Simulation summary

r2SCAN+rVV10 gives orthorhombic UTiO₅ (space group #57) a theoretical band gap of 1.3 eV. r2SCAN+rVV10 predicts that Na2ThTe3 (space group C2/c) has a theoretical band gap of 1.8 eV. r2SCAN+rVV10 gives trigonal AcSnI (space group #164) a theoretical band gap of 0.0 eV. r2SCAN+rVV10 gives trigonal PbCd₂F₆ (space group #162) a theoretical band gap of 3.8 eV. HSE06 predicts that T-yttrium tantalate has a theoretical band gap of 6.1 eV. Experiment gives YTaO4 (phase not stated) an optical gap of 5.2 eV (luminescence excitation spectrum). vdW-DF3-opt2 gives trigonal MgAl₂Te₄ (space group #156) a theoretical band gap of 0.6 eV. r2SCAN gives tetragonal LuCo₂Si₂ (space group #139) a theoretical band gap of 0.0 eV. r2SCAN predicts that RhTe2 (space group Pa-3) has a theoretical band gap of 0.0 eV. When it is measured, the band gap is 0 eV (pyrite type, a metal, no gap). r2SCAN+rVV10 gives monoclinic thallium tetrafluoroaluminate (space group #15) a theoretical band gap of 4.9 eV. r2SCAN predicts that LiTa3N4 (space group Pm-3m) has a theoretical band gap of 0.0 eV. DD-r2SCANH gives kyanite (Al2SiO5) (space group P-1) a theoretical band gap of 9.9 eV. Experiment gives it a band gap of 9.4 eV (kyanite, 300 K, normal-incidence specular reflectance). r2SCAN predicts that tetragonal potassium tetrafluoroaluminate (space group #127) has a theoretical band gap of 8.2 eV. evGW0 gives tetragonal potassium tetrachloroborate (space group #121) a theoretical band gap of 9.5 eV. r2SCAN gives monoclinic thallium metaphosphate (space group #14) a theoretical band gap of 4.3 eV. HSE06 predicts that tetragonal ZnInAlSe₄ (space group #82) has a theoretical band gap of 2.5 eV. HSE06 predicts that tetragonal BaSiAs₂ (space group #119) has a theoretical band gap of 0.4 eV. HSE06 predicts that rhombohedral AcPaO₄ (space group #166) has a theoretical band gap of 4.9 eV. r2SCAN gives BaMo2As2 (space group Cmcm) a theoretical band gap of 0.0 eV. r2SCAN predicts that orthorhombic LuIr₂B₂ (space group #70) has a theoretical band gap of 0.0 eV. r2SCAN predicts that orthorhombic LiGe₂N₃ (space group #36) has a theoretical band gap of 3.5 eV. In the lab, it shows a band gap of 4.16 eV. HSE06 gives monoclinic Th₂COF₂ (space group #10) a theoretical band gap of 2.3 eV. PBEsol predicts that Li2Er8H8S9 (space group R-3m) (remark: 4f levels left out) has a theoretical band gap of 1.4 eV. r2SCAN+rVV10 predicts that tetragonal La₄In (space group #87) has a theoretical band gap of 0.0 eV. r2SCAN+rVV10 gives ThAs (space group Fm-3m) a theoretical band gap of 0.0 eV.